{"formula": "zirconium tin oxide (ZrSnO4)", "sg": "P2/c", "case": "temperature: 300", "xc": "Boltzmann equation in r2SCAN", "lattice thermal conductivity (κxx + κyy + κzz)/3 at 300 K in r2SCAN [W m-1 K-1]": 12.2, "smallest principal value of the lattice thermal conductivity tensor at 300 K from the Boltzmann transport equation with r²SCAN [W m-1 K-1]": 10.00, "κL anisotropy (max/min) at 300 K from the r²SCAN phonon BTE": 1.37, "⟨Γ/ω⟩ (phonon BTE, r2SCAN, 300 K) [%]": 1.33, "relative coherence contribution to the lattice thermal conductivity at 300 K (BTE, r2SCAN) [%]": 3.13}
{"formula": "lithium chromium bromide (LiCrBr4)", "sg": "P2/m", "xc": "HSE", "calculated minimum direct energy gap [eV]": 2.66, "bandgap calculated with spin–orbit coupling (SOC) [eV]": 2.33}
{"formula": "Nb2CAs MAX phase", "sg": "P63/mmc", "xc": "r²SCAN", "formation enthalpy [eV per atom]": -0.75}
{"formula": "Ga4SbAs3", "sg": "P-43m", "xc": "r2SCAN+rVV10", "formation enthalpy [eV per atom]": -0.35}
{"formula": "magnesium iron tin oxide (MgFeSn2O6)", "sg": "P1", "xc": "r2SCAN+U", "bulk modulus K [GPa]": 162}
{"formula": "Th-Ni-Sn compound Th3Ni3Sn4", "sg": "I-43d", "case": "(310) facet, without spin polarization", "xc": "r²SCAN", "surface energy [J/m^2]": 1.29}
{"formula": "lithium cadmium titanium oxide (Li2CdTiO4)", "sg": "I-42m", "xc": "r2SCANh", "calculated minimum direct energy gap [eV]": 5.16, "bandgap calculated with spin–orbit coupling (SOC) [eV]": 4.36, "ρ_calc [g/cm^3]": 4.20, "energy above the lowest-energy combination of other phases [meV atom⁻¹]": 59}
{"formula": "calcite-type FeBO3", "sg": "R-3c", "xc": "HSE06, on the structure from r2SCAN+U, of the electrons alone, at long wavelengths", "refractive index anisotropy (Δn)": 0.069, "refraction index": 2.103, "measured": "refractive index 2.1 (calcite type, single crystal, at 525 nm)"}
{"formula": "lanthanum yttrium scandium oxide (LaY3Sc4O12)", "sg": "Pm", "xc": "r2SCAN+rVV10", "maximum acousto-optic figure of merit M2 for longitudinal waves [10⁻¹⁵ s³/kg]": 0.09, "Brillouin figure (n⁷p²/ρv)_max [10⁻⁹ m² s/kg]": 27.4, "pressure coefficient of the mean refractive index [10⁻³ per GPa]": 0.56, "max. stress optical coefficient (SOC) [per TPa]": 3.45}
{"formula": "Pt2Se3", "sg": "R-3m", "xc": "Boltzmann equation in the hybrid HSE06+D3", "remark": "without scattering by electrons; metallic, and in good metals electrons carry most of the heat; the lattice part leaves out scattering by electrons, so may be too high", "κL,max/κL,min at 300 K (HSE06, BTE)": 11.14, "smallest principal value of the HSE06 BTE lattice thermal conductivity tensor at 300 K [W m-1 K-1]": 2.68, "direction-averaged lattice thermal conductivity κ_lat at 300 K from the HSE06 phonon BTE [W m-1 K-1]": 20.77, "HSE06 mean lattice thermal conductivity κ_lat at 300 K including boundary scattering in 50 nm grains [W m-1 K-1]": 8.8}
{"formula": "spinel zinc thioaluminate", "xc": "HSE", "calculated electronic band gap [eV]": 3.43, "measured": "band gap 3.42 eV (spinel)"}
{"formula": "O5PW", "sg": "Pna21", "xc": "r2SCAN+U with the gap of HSE06, with independent particles", "extinction coefficient k of the film at 365 nm": 0.04, "film refractive index at 365 nm": 2.07}
{"formula": "Ca4YTe5", "sg": "I4/mmm", "xc": "r2SCAN+rVV10, with independent particles", "extinction coefficient k of the film at 193 nm": 1.94, "film refractive index at 193 nm": 1.92}
{"formula": "BeTe", "sg": "F-43m", "xc": "AMSET without the carriers' screening of phonons (r2SCAN's bands fitted to HSE06's, with spin-orbit coupling)", "fraction of hole scattering due to polar phonons in the pure crystal at 600 K [%]": 81, "ratio of the maximum p-type power factor along the best axis to the worst-axis power factor at the same carrier concentration (AMSET, 600 K)": 1.0, "AMSET best-axis power factor S²σ at optimal hole doping at 600 K [μW/(cm K²)]": 20.4, "AMSET-predicted p-type electrical conductivity at a carrier density of 10¹⁹ cm⁻³ and T = 600 K [S/cm]": 97, "hole drift mobility μ computed using AMSET at a carrier density of 10¹⁹ cm⁻³ and 600 K [cm2/V·s]": 61}
{"formula": "Ta2NbAu2", "sg": "I4/mmm", "xc": "r²SCAN", "formation enthalpy [eV per atom]": -0.18}
{"formula": "Bi3GeS6", "sg": "Cmc21", "xc": "r2SCAN+rVV10", "bulk modulus K [GPa]": 53}
{"formula": "Er3Ni3Cu", "sg": "Cmcm", "xc": "r²SCAN", "remark": "4f moments left out", "magnetization M [μ_B/atom]": 0.00}
{"formula": "strontium lead titanium oxide (SrPbTi2O6)", "sg": "P4/mmm", "xc": "r²SCAN", "bulk modulus K [GPa]": 192}
{"formula": "titanium tin oxide (Ti3SnO)", "sg": "Cmcm", "xc": "r²SCAN", "formation enthalpy [eV per atom]": -1.31}
{"formula": "BaO6TeV", "sg": "P-31c", "xc": "r2SCAN+rVV10", "formation enthalpy [eV per atom]": -2.30}
{"formula": "magnesium niobium oxide (Mg3Nb6O11)", "sg": "P-3m1", "xc": "r2SCAN+U", "ρ_calc [g/cm^3]": 5.66, "energy above the lowest-energy combination of other phases [meV atom⁻¹]": -18}
{"formula": "zinc-blende magnesium sulphide", "case": "carriers: both", "xc": "PBEsol, with HSE06's band energies", "full-matrix-element hole mobility along the axis where it is largest [cm2/V·s]": 8, "hole mobility weighted by the density-of-states effective mass to the power 3/2 [cm2/V·s]": 56, "hole transport relaxation time τh [fs]": 9, "thermopower magnitude at a hole density of 10¹⁸ cm⁻³ from the same model [μV/K]": 620, "acoustic-phonon contribution to the hole resistivity, to the nearest 5% [%]": 30, "hole DOS effective mass from the HSE06 band structure [m_0]": 3.53}
{"formula": "As3BiCd2Si2", "sg": "C2", "xc": "phonons at Γ and the response to a field (r2SCAN)", "ε_static as supplied to AMSET": 17.4, "effective polar optical phonon energy ħω_po [meV]": 18}
{"formula": "zinc vanadium oxide (ZnV3O8)", "sg": "Iba2", "xc": "r2SCAN+U", "mean atomic volume [Å³/atom]": 12.3, "measured": "volume 12.44 Å³/atom (diffraction)"}
{"formula": "N3OZr4", "sg": "Cmmm", "xc": "optB86b-vdW", "magnetization M [μ_B/atom]": 0.00}
{"formula": "Nb4Ru", "sg": "C2/m", "case": "(010) surface", "xc": "r²SCAN", "vacuum work function [eV]": 4.39}
{"formula": "zinc monoarsenide", "sg": "Pbca", "xc": "Boltzmann equation in the hybrid HSE06", "coherence (tunnelling) conductivity normalised to total κL at 300 K (HSE06 + BTE) [%]": 6.00, "κL,max/κL,min at 300 K (HSE06, BTE)": 1.21, "smallest principal value of the HSE06 BTE lattice thermal conductivity tensor at 300 K [W m-1 K-1]": 2.86, "phonon ⟨Γ/ω⟩ at 300 K (HSE06, BTE) [%]": 3.60, "average lattice thermal conductivity at 300 K (HSE06) [W m-1 K-1]": 3.2, "measured": "thermal conductivity 2 W/(m K) (295 K, total conductivity measured at 2-400 K)"}
{"formula": "Zr-Ti compound ZrTi2", "sg": "P6/mmm", "xc": "r2SCAN, from the Fermi surface", "mean free-carrier plasma frequency ωpl [eV]": 2.65}
{"formula": "HgIn4Te3", "sg": "C2/m", "case": "(20-1) surface", "xc": "r²SCAN", "vacuum work function [eV]": 3.89}
{"formula": "BiClO2Sn", "sg": "I4mm", "xc": "ensemble Monte Carlo (on r2SCAN's valleys corrected by HSE06)", "electron v_avg from x = 0 to 50 nm under an applied field of 100 kV/cm [10⁷ cm/s]": 1.00, "electron drift velocity at 100 kV/cm [10⁷ cm/s]": 1.06}
{"formula": "ordered Sr0.5Ca0.5Cd2", "sg": "P6/mmm", "xc": "r²SCAN", "magnetization M [μ_B/atom]": 0.00}
{"formula": "lithium vanadium fluoride (Li2VF4)", "sg": "Imma", "xc": "r²SCAN", "mean atomic volume [Å³/atom]": 10.5}